| crystal | space group | case | lab value | method | calculated energy gap [eV] |
|---|---|---|---|---|---|
| CoNi3Cu4 | Cmm2 | - | - | BEEF-vdW | 0.00 |
| InGa6N4As3 | R3m | -1% biaxial strain in the (0001) plane | - | rev-vdW-DF2 | 0.00 |
| YLu2Cu3 | P4/mmm | - | - | r2SCAN | 0.00 |
| TaNi4Al5 | P4/mmm | (001) in-plane biaxial strain of +1% | - | r2SCAN | 0.00 |
| palmierite-type Sr3V2O8 | - | (10-10) in-plane biaxial strain of +2% | unstrained Sr3V2O8 (R-3m): band gap 3.45 eV (powder, 295 K, UV-visible diffuse reflectance) | N12 | 3.52 |
| Zr4NbN5 | R-3m | - | - | LDA (VWN) | 0.00 |
| ordered Ba0.5Ca0.5AgAs | P-3m1 | - | - | r²SCAN0 | 1.42 |
| In4AlN3Sb2 | Imm2 | - | - | HSE06 | 0.00 |